Simulation summary

Br5 Cd1 I1 Rb2 Sn1 (Pmmm) by PET-OMat-S (machine-learned potential) (remark: without LO-TO splitting) => highest zone-center phonon 141 cm⁻¹
O1 Pt1 S1 (R3m), with the lattice vectors of NiSO by PBE+D3(BJ) (remark: without LO-TO splitting) => highest zone-center phonon 514 cm⁻¹
As1 Cl1 Ti1 (P3m1) by PET-OMAD-S+D3(BJ) (machine-learned potential) (remark: without LO-TO splitting) => highest zone-center phonon 307 cm⁻¹
B1 C1 Ga1 (P6̄m2) by DFT-LDA (remark: doubtful: it relaxed to a cell whose proportions differ from the given one's by over 8%; without LO-TO splitting) => highest zone-center phonon 1133 cm⁻¹
Cl4 Mg1 Sr1 (Cmc2₁) by SevenNet-0 (machine-learned potential) (remark: without LO-TO splitting) => highest zone-center phonon 293 cm⁻¹
As1 Br1 W1, 2D slab, under an in-plane biaxial strain of +0.5% by GGA-PBEsol (remark: without LO-TO splitting) => highest zone-center phonon 278 cm⁻¹
Cd1 S2 Sn1 (P6̄m2) by rVV10 (remark: without LO-TO splitting) => highest zone-center phonon 288 cm⁻¹
Sb2 Se1 Te2, 2D slab, under an in-plane biaxial strain of +3% by PET-OMat-S (machine-learned potential) (remark: without LO-TO splitting) => highest zone-center phonon 160 cm⁻¹
CaS2 (I4/mmm) by GGA-PBE (remark: without LO-TO splitting) => highest zone-center phonon 463 cm⁻¹
ordered ZnSe₀.₅Te₀.₅ (R3m) by PBE+D3(BJ) (remark: without LO-TO splitting) => highest zone-center phonon 213 cm⁻¹
Bi1 Pt1 Y1 (F4̄3m), uniaxial [001] strain of +0.8% by DFT-LDA (remark: without LO-TO splitting) => highest zone-center phonon 170 cm⁻¹
Sn1 Te4 Zn3 (P4/mmm) by PET-OMat-S (machine-learned potential) (remark: without LO-TO splitting) => highest zone-center phonon 123 cm⁻¹
ordered GaSb₀.₇₅P₀.₂₅ (P4̄3m), with the lattice vectors of In₄Sb₃P by MACE-MPA-0 (machine-learned potential) (remark: without LO-TO splitting) => highest zone-center phonon 243 cm⁻¹
ordered Mg₀.₇₅Zn₀.₂₅O (Cmmm) by MACE-MPA-0 (machine-learned potential) (remark: without LO-TO splitting) => highest zone-center phonon 534 cm⁻¹
LiH (Fm-3m), -3% biaxial strain in the (111) plane, other dimensions held by GGA-PBEsol (remark: without LO-TO splitting) => highest zone-center phonon 692 cm⁻¹; vs experiment: unstrained LiH (Fm-3m): highest zone-centre phonon = 592.4 cm⁻¹
vacancy-ordered double perovskite Rb₂TeCl₆ by r²SCAN (remark: without LO-TO splitting) => highest zone-center phonon 292 cm⁻¹; vs experiment: highest zone-centre phonon = 300 cm⁻¹ (powder, Raman)
Si (Ia-3), +3% biaxial strain in the (001) plane by PET-MAD-S 1.6 (machine-learned potential) (remark: without LO-TO splitting) => highest zone-center phonon 428 cm⁻¹; vs experiment: unstrained Si (Fd-3m): highest zone-centre phonon = 520 cm⁻¹ (Raman scattering)
Cd5HgS6 (P3m1), on the lattice of Cd5HgSe6 by PET-OMat-S (machine-learned potential) (remark: without LO-TO splitting) => highest zone-center phonon 232 cm⁻¹
Re1 Se3 Te1 W1 (P3m1) by rev-vdW-DF2 (remark: without LO-TO splitting) => highest zone-center phonon 292 cm⁻¹
Ge1 S1 Se1, 2D slab, under an in-plane biaxial strain of +1.5% by GGA-PBEsol (remark: without LO-TO splitting) => highest zone-center phonon 366 cm⁻¹
As1 Ga4 P2 Sb1 (Cm) by MACE-MPA-0 (machine-learned potential) (remark: without LO-TO splitting) => highest zone-center phonon 334 cm⁻¹
Bi1 Sb1 Se1 Te2, 2D slab, uniaxial strain of +3.2% in the sheet plane, transverse to the shortest primitive vector by MACE-MPA-0 (machine-learned potential) (remark: without LO-TO splitting) => highest zone-center phonon 188 cm⁻¹
2H-CuInO₂, -3% (0001) biaxial strain, out-of-plane dimension fixed by PET-OMAD-S (machine-learned potential) (remark: without LO-TO splitting) => highest zone-center phonon 755 cm⁻¹; vs experiment: unstrained CuInO2 (3-layer polytype, R-3m): highest zone-centre phonon = 678 cm⁻¹ (powder, Raman)
α-Sn by GGA-PBE (remark: without LO-TO splitting) => highest zone-center phonon 173 cm⁻¹; vs experiment: Sn (diamond cubic (alpha-Sn), Fd-3m): highest zone-centre phonon = 198 cm⁻¹ (film, 300 K, Raman spectroscopy)
Si2GeSn (P-4m2), +2% biaxial strain in the (001) plane, other dimensions held by revPBE (remark: without LO-TO splitting) => highest zone-center phonon 344 cm⁻¹
HfSiO4 (Cmmm) by GGA-PBE (remark: without LO-TO splitting) => highest zone-center phonon 832 cm⁻¹; vs experiment: HfSiO4 (I41/amd): highest zone-centre phonon = 1018 cm⁻¹ (Raman spectroscopy)
rhombohedral BaTiO₃, -0.8% biaxial strain parallel to (101̄0) by rigid-ion Morse (force field) (remark: without LO-TO splitting) => highest zone-center phonon 659 cm⁻¹; vs experiment: unstrained BaTiO3 (R3m): highest zone-centre phonon = 522 cm⁻¹ (single crystal, Raman scattering)
As1 In3 P2 (I4̄m2) by GFN1-xTB (tight binding) (remark: without LO-TO splitting) => highest zone-center phonon 339 cm⁻¹
CuAu-ordered Al₀.₅Ga₀.₅N by DFT-LDA (remark: without LO-TO splitting) => highest zone-center phonon 704 cm⁻¹
Na3Li3Sb2 (P3m1) by PET-MAD-S 1.6 (machine-learned potential) (remark: without LO-TO splitting) => highest zone-center phonon 314 cm⁻¹
SnVSe4 (Pc) by MACE-MPA-0 (machine-learned potential) (remark: without LO-TO splitting) => highest zone-center phonon 203 cm⁻¹
F3 La1 (Pnma), uniaxial [100] strain of -1% by GGA-PBE (remark: without LO-TO splitting) => highest zone-center phonon 433 cm⁻¹